First-principles data

- W3Ti4MoSi8 [Pm], +1.6% biaxial strain in the (010) plane: r²SCAN mean density of states in a window of roughly ±0.4 eV centred on E<sub>F</sub> 0.607 states/eV per atom, strain energy 6.086 meV/atom, mean in-plane normal stress in the tension-positive convention 3.895 GPa
- InAlP<sub>2</sub> [P3m1, no. 156]: PW91 calculated min. direct gap 1.422 eV; vs observed: Al0.5In0.5P (alloy, F-43m): smallest direct gap = 2.69 eV (film, 5 K)